DFT results

Al₂MgO₄ spinel by evGW0 from r²SCAN -> smallest direct gap from eigenvalue self-consistent GW0 9.07 eV
ScNaO₂ in P6₃/mmc by evGW0 from r²SCAN -> smallest direct gap from eigenvalue self-consistent GW0 7.58 eV
MgKCl₃ in Pm-3m by evGW0 from r²SCAN -> smallest direct gap from eigenvalue self-consistent GW0 8.88 eV
Sr2AlVO6 in Fm-3m by evGW0 from r²SCAN -> smallest direct gap from eigenvalue self-consistent GW0 3.29 eV
rhombohedral KIO3 in R3m by evGW0 from r²SCAN -> smallest direct gap from eigenvalue self-consistent GW0 4.98 eV [measured: KIO3 (P1): optical gap = 4.02 eV (single crystal, 298 K, optical absorption edge)]
rock-salt BaS in Fm-3m by evGW0 from PBE -> smallest direct gap from eigenvalue self-consistent GW0 4.12 eV [measured: smallest direct gap = 3.94 eV (NaCl structure, 2 K, at X)]
Ba₂PO₄I in Pbcm by evGW0 from r²SCAN -> smallest direct gap from eigenvalue self-consistent GW0 6.75 eV
LiMgAlO3 in C2/m by evGW0 from r²SCAN -> smallest direct gap from eigenvalue self-consistent GW0 9.69 eV
Ca₂PO₄I in P2₁/c by evGW0 from r²SCAN -> smallest direct gap from eigenvalue self-consistent GW0 7.00 eV
InScCsF₇ in Pmma by evGW0 from r²SCAN -> smallest direct gap from eigenvalue self-consistent GW0 9.08 eV
ferroelectric KH₂PO₄ by evGW0 from r²SCAN -> smallest direct gap from eigenvalue self-consistent GW0 9.69 eV [measured: KH2PO4 (tetragonal paraelectric, I-42d): band gap = 7.6 eV]
phenacite (Be₂SiO₄) by evGW0 from r²SCAN -> smallest direct gap from eigenvalue self-consistent GW0 9.87 eV [measured: band gap = 8.5 eV (single crystal, 300 K, estimate from VUV reflection and luminescence excitation spectra)]
MgSiO₃ perovskite by evGW0 from r²SCAN -> smallest direct gap from eigenvalue self-consistent GW0 9.94 eV [measured: MgSiO3 (enstatite, Pbca): band gap = 8.8 eV (300 K, normal-incidence specular reflectance)]
antiferrodistortive TiSrO₃ by evGW0 from r²SCAN -> smallest direct gap from eigenvalue self-consistent GW0 4.03 eV [measured: band gap = 3.26 eV (perovskite, single crystal, 3 K, optical absorption)]
MgAg₂F₄ in I4/mmm by evGW0 from PBE -> smallest direct gap from eigenvalue self-consistent GW0 5.22 eV
scheelite-type CaMoO4 in I41/a by evGW0 from r²SCAN -> smallest direct gap from eigenvalue self-consistent GW0 5.99 eV [measured: band gap = 3.79 eV (tetragonal scheelite, powder, UV-vis diffuse reflectance)]